With r2SCAN + spin-orbit coupling, we obtain for triclinic Y6RuI10 (P-1) a r2SCAN gap with the coupling of 0.30 eV.

With r2SCAN + spin-orbit coupling, we obtain for monoclinic Ba3Al10GeO20 (C2/m) a r2SCAN gap with the coupling of 5.24 eV.

Calculations on orthorhombic CaAg2SiS4 (I222) with r2SCAN + spin-orbit coupling yield a r2SCAN gap with the coupling of 0.91 eV.

Calculations on monoclinic Na3Li2AtO6 (C2/m) with r2SCAN + spin-orbit coupling yield a r2SCAN gap with the coupling of 1.80 eV.

With r2SCAN + spin-orbit coupling, we obtain for NaIrCdH6 (F-43m) a r2SCAN gap with the coupling of 3.91 eV.

Calculations on monoclinic C16H13BrO2 (P2_1) with r2SCAN + spin-orbit coupling yield a r2SCAN gap with the coupling of 2.74 eV.

With r2SCAN + spin-orbit coupling, we obtain for trigonal RaSr2Te3 (P-3m1) a r2SCAN gap with the coupling of 1.82 eV.

Calculations on tetragonal CsTlGeBr4 (I4mm) with r2SCAN + spin-orbit coupling yield a r2SCAN gap with the coupling of 1.22 eV.

Calculations on monoclinic K2Mg3F8 (C2/m) with r2SCAN + spin-orbit coupling yield a r2SCAN gap with the coupling of 7.35 eV.

Calculations on rhombohedral BaCaSe2 (R-3m) with r2SCAN + spin-orbit coupling yield a r2SCAN gap with the coupling of 2.14 eV.

Experimentally, GaTaO4 (P2/c) has a band gap of 4.61 eV (powder, diffuse reflectance). With r2SCAN + spin-orbit coupling, we obtain for tetragonal gallium orthotantalate (I4_1md) a r2SCAN gap with the coupling of 2.92 eV.

With r2SCAN + spin-orbit coupling, we obtain for monoclinic Fr2VSeS2 (C2/m) a r2SCAN gap with the coupling of 0.95 eV.